First-principles data

Within PBEsol, orthorhombic KCu₂AsO₄ (space group I222) (remark: doubtful: the gap is so narrow that the bands may be crossed or inverted) is found to have a calculated lowest direct band-gap energy E_dir of 0.954 eV.
monoclinic Zn₂TlAlCl₄ (space group Cm) was studied in rSCAN (remark: doubtful: it includes the strain energy of another functional's geometry), where its E_form equals -0.97 eV/atom.
nitronium nitrate (N₂O₅) was studied in HSE06+D3, where its mean atomic volume equals 12.0 A^3/atom. In experiments on it, the volume is 11.89 Å³/atom (diffraction).
Within HISS, monoclinic HfMnAu₆ (space group C2/m) (+1.2% axial strain in the [010] direction) is found to have a DOS within ~0.2 eV of E_F of 0.255 states/eV per atom, a DOS spin polarization near E_F of 4.82 %, a maximum atom-resolved spin moment of 4.681 μ_B, an E(ε) − E(0) of 0.560 meV per atom and an axial stress under uniaxial loading (tensile positive) of 0.827 GPa.
Within SCAN+rVV10, monoclinic Mn₃FeSn₂F₁₂ (space group C2) is found to have a net spin moment of 1.06 μB/atom.
tetragonal Ni₄BGe (space group P4/mmm) was studied in PBEsol, where its lowest zone-center optical phonon frequency (negative if imaginary) equals 132.3 cm^-1.
Pd3Ni3GeSi5 (space group P4mm) was studied in LDA, where its calculated band-gap energy equals 0.00 eV.
monoclinic ScInTa₂O₈ (space group P2) was studied in PBEsol (remark: doubtful), where its m_h* (harmonic average over directions) equals 2.713 m_e.